DFT results

Ag4Au3Mg2 (space group #12) was studied in MACE-MPA-0 (machine-learned potential), where its average volume per atom equals 18.0 Å³/atom.
Within MACE-MPA-0 (machine-learned potential), Sc5LuSe4S4 (space group #2) is found to have an average volume per atom of 21.8 Å³/atom.
Within rev-vdW-DF2, PbO (space group Pnma) is found to have an average volume per atom of 19.1 Å³/atom. In experiments on PbO (P4/nmm), the volume is 19.88 Å³/atom (300 K, diffraction).
Within rMS-RPBEl, Ga5AlAgSr (space group #99) is found to have an average volume per atom of 20.7 Å³/atom.